| crystal | space group | system | method | remark | result | observed |
|---|---|---|---|---|---|---|
| ZrTi2V2N5 | R-3m | S substituting for N (next to 6 V), 1 in 20 | vdW-DF2 | - | spin polarisation near the Fermi level -3.14 %; net spin moment of the cell 1.42 μB; largest spin moment on one atom 1.134 μB | - |
| TaCo5 | Cmmm | (100) surface, 3.6 Å film | r²SCAN | doubtful | spin polarisation near the Fermi level -25.98 % | - |
| TaNbCo5Ni | P4/mmm | neutral Nb-on-Co antisite (next to 6 Co, 2 Nb, 2 Ni and 2 Ta), 32-atom cell | r²SCAN | - | spin polarisation near the Fermi level -27.53 %; largest spin moment on one atom 1.122 μB | - |
| MgHoSn | I4/mmm, no. 139 | - | GGA-PBEsol | - | spin polarisation near the Fermi level -83.86 %; largest spin moment on one atom 3.638 μB | ordered moment 9.86 μB (for Ho, 2 K, neutron powder diffraction) |
| CaZrMn4Si4 | P4/mmm, no. 123 | Ga_Si (site 2 of 2), sublattice concentration 1/16 | GGA-PBEsol | doubtful: the average over energy may be far from the value at the Fermi level itself, and can even change the other way | spin polarisation near the Fermi level 2.50 % | - |
| TaVPd6 | P4/mmm | Hf substituting for Ta, 1 in 4 | r²SCAN | doubtful: the average over energy may be far from the value at the Fermi level itself, and can even change the other way | spin polarisation near the Fermi level 68.31 % | - |
| NiCu3Al2 | P3m1, no. 156 | Si_Al (site 3 of 4), 25% Si doping | v2-sregTM | - | spin polarisation near the Fermi level -12.66 %; largest spin moment on one atom 0.401 μB | - |
| Ni4AuIn | F-43m, no. 216 | Vac_Ni^0, supercell of 24 atoms | optB88-vdW | doubtful | spin polarisation near the Fermi level -13.05 %; net spin moment of the cell 2.622 μB | - |